compound, space group, system, method, result, measured
Ta2Co, I4/mcm, -, PBE, lattice parameter a 6.126 Å; c 4.976 Å; calculated density 14.97 g/cm3; average nearest-neighbor distance ⟨dNN⟩ 2.572 Å; shortest Co nearest-neighbour distance 2.488 Å; first-shell Co bond distance (max.) 2.614 Å, "a = 6.116, c = 4.969 Å (diffraction)"
Ba2ZrTiO6, P4/mmm, -1% uniaxial strain along [110], PBE, lattice parameter a 4.137 Å; c 8.254 Å; calculated density 5.991 g/cm3; average nearest-neighbor distance ⟨dNN⟩ 2.197 Å; shortest Ba nearest-neighbour distance 2.861 Å; first-shell Ba bond distance (max.) 2.984 Å, -
Fe5Co3B4, Cm, biaxially strained by -2.4% in the (010) plane, LDA, lattice parameter a 6.763 Å; cell parameter along the b axis 4.199 Å; c 6.822 Å; calculated density 8.559 g/cm3; average nearest-neighbor distance ⟨dNN⟩ 2.064 Å; shortest Co nearest-neighbour distance 2.057 Å, -
Rb2VF7, Pmmn, -, PBE+U, lattice parameter a 5.856 Å; cell parameter along the b axis 5.983 Å; c 10.49 Å, -